compound, space group, system, method, remark, result, experimental value
FrGaS2, C2/c, "(001) surface, 5.4 Å film", HSE06, -, E_vac − E_VBM 5.54 eV, -
Ba3NiO5, I4/mcm, -, r2SCAN, -, lattice parameter a 7.270 Å; lattice constant c 11.59 Å, -
monoclinic Al2InN7Sc4, Cm, "neutral In(Al) (site 2 of 2), 42 atoms per supercell", r2SCAN, -, mean outward displacement of first-shell atoms from the defect site 0.124 Å; largest displacement of a host atom 0.141 Å, -
reidite (ZrSiO4), I41/a, -, GW (G0W0 from HSE06), -, calculated largest E_g near the Fermi energy 6.780 eV; calculated energy gap between occupied and unoccupied states 6.780 eV, ZrSiO4 (phase not stated): band gap 6.5 eV
α-O3U, P-3m1, "(10-10) face, 13.0 Å thick", MACE-MPA-0+D3(BJ) (machine-learned potential), -, surface energy σ 0.70 J m-2, -
hexagonal Nb3Se4, P63/m, "(0001) face, 8.6 Å thick", r2SCAN, -, mean density of states in a window of roughly ±0.2 eV centred on E_F 0.750 states/eV per atom, -
monoclinic HfO2, C2/m, "(110) face, 8.9 Å thick", LAK, doubtful: it includes the strain energy of another functional's geometry, surface energy σ 1.04 J m-2, -
rhombohedral La4Ni3Pb4, R3, "K(La) (7-fold site), 1 of 12 replaced", PBEsol, -, substitution energy 1.37 eV, -
wolframite-type MgMoO4, P2/c, "(110) face, 7.2 Å thick", HISS, -, calculated minimum direct band gap 5.233 eV, "bulk MgMoO4 (C2/m): band gap 4.97 eV (single crystal, optical absorption edge)"
Cu8In, I4/mmm, -, HSE06, -, mean density of states in a window of roughly ±0.4 eV centred on E_F 0.243 states/eV per atom, -
delafossite AgAlO2, R-3m, "Ru(Al), 1 of 7 replaced", HSE06, -, calculated largest E_g near the Fermi energy 1.944 eV; calculated energy gap between occupied and unoccupied states 1.944 eV; M_tot per cell 1 μ_B; largest atomic spin magnetic moment 0.877 μ_B, "undoped AgAlO2 (R-3m): optical gap 3.6 eV (powder, diffuse reflectance)"
SrRhAs, P213, "(001) surface, 13.0 Å film", PBEsol, -, calculated E_gap 0.00 eV, -
monoclinic ordered Sn0.125Ge0.4375Si0.4375, Pm, -, HSE06, -, calculated largest E_g near the Fermi energy 0.476 eV; calculated energy gap between occupied and unoccupied states 0.476 eV, -
trigonal F6NiRh, P312, "(11-20) face, 9.5 Å thick", r2SCAN, -, work function φ 8.30 eV, -
rhombohedral Hf3N7Zr4, R3, "Se(N) (site 2 of 3), 1 of 14 replaced", r2SCAN, -, mean density of states in a window of roughly ±0.4 eV centred on E_F 0.336 states/eV per atom, -
rhombohedral Ru, R-3m, -, r2SCAN+SOC, -, mean density of states in a window of roughly ±0.2 eV centred on E_F 0.837 states/eV per atom; mean Fermi velocity ⟨v_F⟩ 5.538 10⁵ m/s, -
orthorhombic GaIn2N6Sc3, Amm2, "neutral V(Sc) (site 3 of 3), 24 atoms per supercell", PBEsol, "doubtful: the moment doesn't fit the electron count, so bands are partly filled on this k-mesh", M_tot per cell 0.733 μ_B; largest atomic spin magnetic moment 0.161 μ_B, -
rhombohedral CaCu3, R-3m, -, optB88-vdW, -, heat of formation -0.12 eV atom⁻¹, -
cation-ordered rock-salt Li3NbO4, -, "Y(Nb), 1 of 4 replaced", r2SCAN, -, substitution energy 5.01 eV, -
SrMn2Sb2, P-3m1, "Te substituting for Sb, 1 in 12", PET-OMat-S (machine-learned potential), -, substitution energy -0.61 eV, -
tetragonal AlLaPt2Si, P4/nmm, "neutral Al(Pt) (5-fold site), 40 atoms per supercell", v2-sregTM, -, mean density of states in a window of roughly ±0.4 eV centred on E_F 0.610 states/eV per atom, -
rhombohedral AlCoNiPt, R3m, "(11-20) face, 4.0 Å thick", PBEsol+DMFT, -, largest long-lived d-shell local moment in the paramagnetic state 1.264 μ_B; max. instantaneous d moment 1.725 μ_B; quasiparticle mass enhancement 1/Z 3.337, -
ScMnSi, P4/nmm, -, r2SCAN+rVV10, -, mean atomic volume 16.0 A^3/atom, -
orthorhombic BaGa2Si2, Cmcm, "(100) face, 8.5 Å thick", LDA, doubtful: it includes the strain energy of another functional's geometry, surface energy σ 0.87 J m-2, -
trigonal Pt5SSe8Te, P3m1, "neutral S(Pt) (site 1 of 5), 45-atom host supercell, chemical potentials taken from the elemental phases", PET-MAD-S 1.6 (machine-learned potential), doubtful: it includes the strain energy of another functional's geometry, formation enthalpy 2.71 eV, -
rhombohedral AuBa2Ca, R3m, "(11-20) face, 8.9 Å thick", HSE06, doubtful: it includes the strain energy of another functional's geometry, surface energy σ 0.37 J m-2, -
hexagonal CuFe3Sc2, P63/mmc, "(10-10) face, 8.3 Å thick", r2SCAN+rVV10, -, net magnetization 1.07 μB/atom, -
tetragonal Ba2FeO6Sr, I4/m, "(100) face, 5.9 Å thick", PBEsol+DMFT, -, largest long-lived d-shell local moment in the paramagnetic state 2.065 μ_B; max. instantaneous d moment 2.544 μ_B, -
tetragonal CaCoF4, I41/a, "(001) face, 10.9 Å thick", HSEsol, -, net magnetization 0.50 μB/atom, -
Nb4Ru5Ni, C2/m, -, PET-OMat-S (machine-learned potential), -, heat of formation -0.19 eV atom⁻¹, -
In2TeSe, Cm, "sheet, 4 layers", HSE06+D3, -, average nearest-neighbor distance ⟨d_NN⟩ 2.722 Å; thickness between the outermost atoms 19.30 Å; average spacing between adjacent layers 5.290 Å, -
Na2ZnPH, P21/m, "(100) surface, 17.9 Å film", HSE06, -, calculated E_gap 1.65 eV, -